DFT results

Measurements on Mg3Sb2 (P-3m1) find a volume of 26.18 Å³/atom (diffraction).
Q: What does MACE-MPA-0 (a learned potential that was trained on PBE), at its own relaxed structure and not DFT's give for Mg3Sb2 in P-3m1?
A: The cell volume per atom is 27.0 A^3/atom.

Experiment gives HfMn2 (P63/mmc) a volume of 14.79 Å³/atom (diffraction).
Task: estimate the optB86b-vdW result for C14 HfMn2 in P63/mmc.
Answer: cell volume per atom 13.7 A^3/atom

In the lab, CeS (Fm-3m) shows a volume of 24.11 Å³/atom (diffraction).
Task: estimate the vdW-DF2 result for rock-salt CeS.
Answer: cell volume per atom 26.6 A^3/atom

Experiment gives SrO (Fm-3m) a volume of 14.99 Å³/atom (diffraction).
Q: What does r2SCAN+D3 give for rock-salt SrO in Fm$\bar{3}$m?
A: The cell volume per atom is 17.0 A^3/atom.

Experiment gives Er3Al5O12 (Ia-3d) a volume of 10.78 Å³/atom (293 K, diffraction).
Task: estimate the BLYP result for Er$_3$Al$_5$O$_{12}$ garnet.
Answer: cell volume per atom 11.2 A^3/atom

Task: estimate the SCAN result for BiMnO$_3$ in C2/c.
Answer: cell volume per atom 12.3 A^3/atom

In experiments on Ba2Cu3O4Cl2 (I4/mmm), the volume is 19.10 Å³/atom (diffraction).
Q: What does r2SCANh give for Ba2Cu3O4Cl2 in I4/mmm?
A: The cell volume per atom is 19.3 A^3/atom.

When YVO4 (I41/amd) is measured, the volume is 13.28 Å³/atom (diffraction).
Q: What does rVV10 give for YVO4 in I41/amd?
A: The cell volume per atom is 13.7 A^3/atom.

When Mn3O4 (I41/amd) is measured, the volume is 11.25 Å³/atom (295 K, diffraction).
Q: What does vdW-DF-cx give for Mn3O4 in I41/amd?
A: The cell volume per atom is 10.9 A^3/atom.

Experimentally, Rb2In2(Te4O10)(TeO3)2 (P-1) has a volume of 17.27 Å³/atom (298 K, diffraction).
Q: What does MS2 give for Rb$_2$In$_2$(Te$_4$O$_{10}$)(TeO$_3$)$_2$ in P$\bar{1}$?
A: The cell volume per atom is 17.6 A^3/atom.

In the lab, Sr3Cu2Sc2O5S2 (I4/mmm) shows a volume of 15.42 Å³/atom (diffraction).
Task: estimate the LDA result for Sr$_3$Cu$_2$Sc$_2$O$_5$S$_2$ in I4/mmm.
Answer: cell volume per atom 14.4 A^3/atom

When HfGeO4 (I41/a) is measured, the volume is 10.34 Å³/atom (diffraction).
Task: estimate the revTPSS result for scheelite HfGeO$_4$.
Answer: cell volume per atom 10.4 A^3/atom

In the lab, BP (F-43m) shows a volume of 11.68 Å³/atom (diffraction).
Q: What does LAK give for zinc-blende BP in F-43m?
A: The cell volume per atom is 11.8 A^3/atom.

When Sr3Cr2O8 (R-3m) is measured, the volume is 13.89 Å³/atom (diffraction).
Q: What does LDA give for Sr$_3$Cr$_2$O$_8$ in R$\bar{3}$m?
A: The cell volume per atom is 13.0 A^3/atom.

As measured, In2O3 (Ia-3) has a volume of 12.94 Å³/atom (diffraction).
Task: estimate the PBEsol result for bixbyite In$_2$O$_3$ in Ia$\bar{3}$.
Answer: cell volume per atom 13.1 A^3/atom

Measurements on Cu2ZnSnS4 (I-4) find a volume of 20.02 Å³/atom (293 K, diffraction).
Q: What does LDA give for Cu2ZnSnS4 in I-4?
A: The cell volume per atom is 18.8 A^3/atom.